Calculated properties

Crystal & Space group & System & Method & Remark & Result & measured \\
\hline
W$_2$TiMoSe$_8$ & P3m1, trigonal & - & r²SCAN+rVV10 & - & formation energy -0.8 eV per atom & - \\
ordered MgAs$_{0.5}$P$_{3.5}$ & P1, triclinic & - & B3LYP & - & computed smallest direct gap 1.813 eV & - \\
CdMn$_3$Se$_2$Te$_2$ & R3m, rhombohedral & with the lattice vectors of CdZn$_3$Se$_2$Te$_2$ & DFT (r2SCAN) & - & largest spin moment on one atom 4.507 μB & - \\
CdI2-type VTe$_2$ & - & uniaxially strained by +1% along [0001] & rev-vdW-DF2 & - & energy relative to the unstrained cell 0.153 meV/atom; uniaxial stress, positive in tension 0.170 GPa & - \\
ordered Sn$_{0.5}$Si$_{0.5}$O$_2$ & F$\bar{4}$3m, cubic & - & SevenNet-l3i5 (machine-learned potential) & - & bulk modulus 98 GPa & - \\
RbCrTe$_2$O$_8$ & P$\bar{3}$, trigonal & - & vdW-DF2 & doubtful: it relaxed to a cell whose proportions differ from the given one's by over 8% & electron effective mass 0.59 electron masses & - \\
hexagonal Pd$_2$Si & - & uniaxially strained by +1.5% along [11$\bar{2}$0] & DFT (r2SCAN) & - & volume 14 Å³ per atom & unstrained Pd2Si (P-62m): volume 13.94 Å³/atom (diffraction) \\
TaCrPt$_6$ & P$\bar{6}$m2, hexagonal & - & hybrid DFT (HSE06) & - & magnetic moment 0.4 μB per atom & - \\
LaLu$_2$TaO$_7$ & Cmcm, orthorhombic & +1.5% (001) biaxial strain & DFT (r2SCAN) & - & lattice constant a 7.593 Å; lattice constant b 10.63 Å; lattice constant c 7.461 Å; density 8.626 g/cm³; mean distance to the nearest neighbour 2.099 Å; shortest distance from Ta to its first shell of neighbours 1.991 Å & - \\
SnPbGe$_3$Si & Cm, monoclinic & ordered, space group Cm, 57% unlike pairs & DFT (PBEsol) & doubtful: it relaxed to a cell whose proportions differ from the given one's by over 8% & volume 27 Å³ per atom & - \\
GaVO$_4$ & P2/c, monoclinic & with the lattice vectors of GaTaO$_4$ & hybrid DFT (HSE06) & - & onset of strong absorption (10 per μm) 3.121 eV; reflectance at 589 nm 21.94 %; refractive index at 589 nm 2.762; extinction coefficient at 589 nm 0.000; refractive index at 193 nm 1.991; extinction coefficient at 193 nm 1.270 & - \\
Ga$_2$S$_3$ & Cm, monoclinic & uniaxially strained by +1.6% along [001] & DFT (r2SCAN) & - & electron effective mass 0.35 electron masses & - \\
ordered BeS$_{0.5}$Se$_{0.5}$ & I$\bar{4}$2d, tetragonal & - & hybrid DFT (HSE06) & - & volume 16 Å³ per atom & - \\
Ga$_2$AlPAs$_2$ & P3m1, trigonal & P = 3 GPa & DFT (r2SCAN) & - & electron effective mass 0.34 electron masses & - \\
V$_3$Mo$_{13}$ & Amm2, orthorhombic & - & PET-MAD-S 1.6 (machine-learned potential) & - & bulk modulus 181 GPa & - \\
Mg$_2$SnSiN$_4$ & I$\bar{4}$, tetragonal & -1.5% (001) biaxial strain & vdW-DF2 & - & energy relative to the unstrained cell 3.303 meV/atom; mean in-plane stress, positive in tension -2.695 GPa & - \\
orthorhombic CdP$_2$ & - & P = 4 GPa & hybrid DFT (HSE06) & - & computed band gap 2.1 eV & CdP2 (P43212) at ambient pressure: band gap 2.06 eV (single crystal, 300 K) \\
Ba$_2$ZnSeO$_6$ & Fm$\bar{3}$m, cubic & uniaxially strained by +1.2% along [001] & BEEF-vdW & - & volume 13 Å³ per atom & - \\
LaPtPb$_2$Si & I4mm, tetragonal & - & rev-vdW-DF2 & without LO-TO splitting & highest zone-center phonon 387 cm⁻¹ & - \\
GeSeO & P31 & - & DD-r²SCANH & - & computed band gap 2.9 eV & - \\
Mn$_3$IrRhTe$_8$ & Cm, monoclinic & P = 4 GPa & hybrid DFT (HSE06) & doubtful: it relaxed to a cell whose proportions differ from the given one's by over 8% & density of states within about 0.4 eV of the Fermi level 0.278 states/eV per atom; spin polarisation near the Fermi level 60.18 %; largest spin moment on one atom 4.500 μB & - \\
D03-ordered Fe$_3$Al & - & +1% (111) biaxial strain & DFT (LDA) & - & orbital moment of the most magnetic element 0.039 μB; energy relative to the unstrained cell -0.491 meV/atom; mean in-plane stress, positive in tension 1.288 GPa & - \\
InSiTe$_3$ & - & freestanding sheet & HSEsol & - & computed band gap 1.4 eV & - \\
ZrRhAl & P$\bar{6}$2m, hexagonal & - & DFT (PBEsol) & - & bulk modulus 161 GPa & - \\